Computed values

Formula	Space group	Case	experiment	Theory	Remark	Result
SrPd3Au2	P6/mmm	-	-	r2SCAN	-	volume 20 Å3/atom
WAl5	R32	-	-	r2SCAN	-	volume 15 Å3/atom
YIn3Cu4O8	R-3m	-	-	r2SCAN	-	mass density 5.971 g/cc; mean distance to the closest neighbouring atom 1.924 Å; a-axis length 6.736 Å; lattice parameter c 17.31 Å; average distance from Y to its 6 nearest neighbors 2.265 Å; average distance from In to its 6 nearest neighbors 2.197 Å
Cu2AgSbTe4	C2/m	-	-	HSE06	-	formation energy from the elements 0.0 eV per atom
RbKMgO2	I4mm	-	-	r2SCAN	doubtful	lattice parameter c 14.16 Å
BeCdSn2P4	I-4	-	-	PET-OMAD-S (machine-learned potential)	-	bulk modulus K 69 GPa
Hf2InC MAX phase	P63/mmc	-	resistivity 19 μΩ cm (300 K)	PBEsol	-	intrinsic resistivity at 300 K 12 μΩ·cm
TiSe2Br2	C2/m	-	-	PET-OMAD-S+D3(BJ) (machine-learned potential)	-	lowest ω_opt(Γ) (< 0 if imaginary) 59.00 cm-1
IrGaS	Pmn2_1	-	-	r2SCAN	-	volume 16 Å3/atom
LaYIn2Sc4Te4	I4mm	-	-	PET-OMAD-S (machine-learned potential)	doubtful: the cell and its end members may not have kept one structure	ΔH_mix relative to YInSc2Te2 (P4mm) and LaInSc2Te2 (P4mm) 3.216 meV per atom
Ba2Mg2As2O	I4/mmm	-	-	HSE06	-	volume 24 Å3/atom
In4SbP3	P-43m	-	-	PBEsol+D3(BJ)	doubtful: it includes the strain energy of another functional's geometry	ΔH_mix relative to InP (F-43m) and InSb (F-43m) 41.15 meV per atom
potassium tribromide (KBr3)	R-3m	-	-	PBEsol	-	volume 46 Å3/atom
wurtzite GaSb	P63mc	-	GaSb (ZnS type, F-43m): formation enthalpy -41.7 kJ/mol (298 K)	PET-OMat-S (machine-learned potential)	-	formation energy from the elements -0.1 eV per atom
MgZn3S4	P-4m2	same cell size and shape as MgCd3S4	Zn0.75Mg0.25S (alloy, P63mc): band gap 3.95 eV (film, 300 K, optical transmission)	PBEsol	-	theoretical VBM–CBM gap 1.5 eV
B1 gallium nitride	-	-1% uniaxial strain parallel to [001]	unstrained GaN (hexagonal, P63mc): band gap 3.44 eV (298 K)	HSE06	-	theoretical direct band gap 4.105 eV
Ga7NP3Bi3	R3m	-	-	PBEsol	-	formation energy from the elements 0.0 eV per atom
TiMoHfC3	P3m1	-	-	HSE06	-	theoretical VBM–CBM gap 0.0 eV
A15 V3Ir	Pm-3n	sheared by +2.25% between the [001] and [110] axes	-	PBEsol	doubtful: the differences between the cells may be largely numerical noise or rounding; without LO-TO splitting	highest optical phonon frequency at Γ 334 cm-1
KSnSe2S	P-1	-	-	r2SCAN	-	static k value 11
platinum (Pt)	P6_3/mmc	-	-	PET-OMAD-S (machine-learned potential)	without LO-TO splitting	highest optical phonon frequency at Γ 187 cm-1
NaAgPbCdCl6	R3	-	-	PBEsol	-	arithmetic mean of the Voigt and Reuss shear moduli 8.42 GPa; Hill-averaged Young's modulus 23.36 GPa; C11 47.72 GPa; C12 31.60 GPa; C13 28.10 GPa; C33 41.13 GPa
cadmium oxide (CdO)	P3m1	-	CdO (Fm-3m): volume 12.94 Å³/atom (diffraction)	r2SCAN	-	volume 16 Å3/atom
SrThCl6	R-3	sheared by +1.5% between the [11-20] and [0001] axes	-	r2SCAN	-	theoretical direct band gap 5.200 eV